DFT results

crystal, symmetry, system, theory, remark, result, lab value
BiSbSe2Te, No. 8, -, PBE+D3(BJ), -, mean electron mass 0.12 m_e, -
S2SeTi2, No. 164, -, PBE+D3(BJ), -, energy of formation -0.98 eV/atom, -
Hf3S8Ti, No. 164, "two-dimensional structure, 3 ML", PBE, -, electron affinity 5.69 eV, -
F3H3Sc2, No. 155, "O_F, 1 in every 12 substituted", PBE, -, substitution energy 2.57 eV, -
1T-Te2V, No. 164, -, optB86b-vdW, -, density of states within about 0.2 eV of the Fermi level 0.718 states/eV per atom; mean Fermi velocity 3.159 10⁵ m/s; spin polarisation near the Fermi level -1.77 %; largest spin moment on one atom 0.626 μB, -
Hg2OI, C2/c, "sheet, 1 layer", vdW-DF-cx, doubtful: it includes the strain energy of another functional's geometry, energy of formation -0.22 eV/atom, -
GeO4Zr, No. 22, -, PBEsol, -, volume 12.5 Å³/atom, GeO4Zr (I41/a): volume 10.41 Å³/atom (diffraction)
ScInAl2O6, R3, "Sn substituting for Al (site 1 of 2), 1 in 8", r²SCAN, doubtful: it includes the strain energy of another functional's geometry, substitution energy 6.42 eV, -
MgS, No. 156, "Va_Mg⁰ (site 6 of 8), magnesium-rich, 64 atoms/cell", optB86b-vdW, doubtful: it includes the strain energy of another functional's geometry, defect formation energy 6.07 eV, -
Rh3Al, P63/mmc, "(0001) surface, 8.6 Å film", SevenNet-l3i5 (machine-learned potential), -, surface energy 1.69 J/m2, -
laitakarite (Bi4Se3), -, -, PBE+D3(BJ), -, lattice constant a 4.280 Å; lattice constant c 39.40 Å, "a = 4.27, c = 40 Å (hexagonal axes, R-3m, single crystal, X-ray diffraction)"
Bi2MgTiZr2, No. 71, -, PET-OMat-S (machine-learned potential), -, energy of formation -0.14 eV/atom, -
GeN8Sn5, No. 216, "Va_N⁰ (next to 1 Ge and 3 Sn), 28-atom cell, chemical potentials of the pure elements", LAK, doubtful: it includes the strain energy of another functional's geometry, defect formation energy 1.86 eV, -
MgSb2Zr, No. 166, -, PBE, -, volume 26.3 Å³/atom, -
Ag2AsKO4(100) surface, No. 121, film thickness 5.9 Å, PBEsol, -, ionization energy 5.28 eV, -
H3ISr2(11-20) surface, No. 164, film thickness 10.6 Å, PET-OMat-S+D3(BJ) (machine-learned potential), -, surface energy 0.59 J/m2, -